GeCrTe3 (R-3): calculated and measured properties

Lattice constant c
- calculated, r2SCAN+rVV10: 20.77 Å
- calculated, r2SCAN+D3(BJ): 20.67 Å
- calculated, PBE+D3(BJ): 19.73 Å
- calculated, rev-vdW-DF2: 20.32 Å
- lab: 20.562 Å (trigonal R-3 layered, single crystal, hexagonal setting, literature diffraction)
- lab: 20.444 Å (270 K, diffraction)
- lab: 20.531 Å (layered rhombohedral, hexagonal setting, powder XRD)
- lab: 20.569 Å (trigonal)

Density
- calculated, rev-vdW-DF2: 6.053 g/cm³
- calculated, r2SCAN+rVV10: 5.95 g/cm³
- calculated, PBE+D3(BJ): 6.36 g/cm³
- calculated, r2SCAN+D3(BJ): 5.993 g/cm³
- calculated, r2SCAN: 5.65 g/cm³
- calculated, PBE: 5.37 g/cm³
- lab: 6.091 g/cm³ (trigonal, 293 K, calculated from X-ray cell)

Curie temperature
- calculated, r2SCAN+rVV10: 127 K
- calculated, r2SCAN+rVV10 fit to orders, Monte Carlo: 127 K
- lab: 30 K (exfoliated bilayer, in 0.075 T field, approximate, Kerr rotation)
- lab: 68 K (bulk, Kerr rotation)
- lab: 61 K (bulk, approximate)